DFT results

Hf2Au in I4/mmm by LDA → N(E) within ~0.2 eV of EF 0.369 states/eV per atom, avg. Fermi velocity vF 5.069 10⁵ m/s
fluorite-type CoSi2 in Fm-3m, ε_[001] = +1.5%, uniaxial by PET-MAD-S 1.6 (machine-learned potential) (remark: without LO-TO splitting) → highest Γ-point phonon frequency 315 cm⁻¹
CsCl-type LaCd by GGA-PBEsol → N(E) within ~0.2 eV of EF 1.288 states/eV per atom, avg. Fermi velocity vF 3.345 10⁵ m/s, G_VRH 18.69 GPa, VRH Young's modulus 49.93 GPa, elastic stiffness constant C11 59.36 GPa, elastic stiffness constant C12 46.30 GPa
L12 ScGa3 in Pm-3m by WC → average volume per atom 17 Å3/atom; vs measured: volume = 17.17 Å³/atom (diffraction)
hcp Mg in P63/mmc by r²SCAN → resistivity ρ at 300 K 4 μΩ cm; vs measured: resistivity = 4.35 μΩ cm (hcp, 293 K)
ordered In0.25Al0.75As in P-43m by GGA-PBEsol → average volume per atom 24 Å3/atom
B2 AuZn in Pm-3m, ε_[111] = -0.5%, uniaxial by WC → N(E) within ~0.2 eV of EF 0.233 states/eV per atom, avg. Fermi velocity vF 15.24 10⁵ m/s, directionally averaged bare plasma frequency 9.512 eV, ab-plane unscreened plasma frequency 9.490 eV, ωp ∥ c 9.556 eV, directionally averaged resistivity–mean free path product 8.086 10⁻¹⁶ Ω m²
NaCl, 2 GPa by GGA-PBEsol (remark: doubtful; without LO-TO splitting) → highest Γ-point phonon frequency 201 cm⁻¹; vs measured: NaCl (Fm-3m): highest zone-centre phonon = 164 cm⁻¹ (film, far-infrared transmission)